Calculated properties

TaNb3 [Fm-3m] | r2SCAN meta-GGA | average volume per atom 18 A^3/atom
In3GaPAs3 [Pmm2] | DFT-LDA | average volume per atom 25 A^3/atom
Zr3Ga2 [P4/mbm] | PET-OMat-S (machine-learned potential) | average volume per atom 20 A^3/atom; vs experiment: volume 19.94 Å³/atom (diffraction)
half-Heusler lithium zinc arsenide [F-43m] | PET-OMAD-S (machine-learned potential) | average volume per atom 17 A^3/atom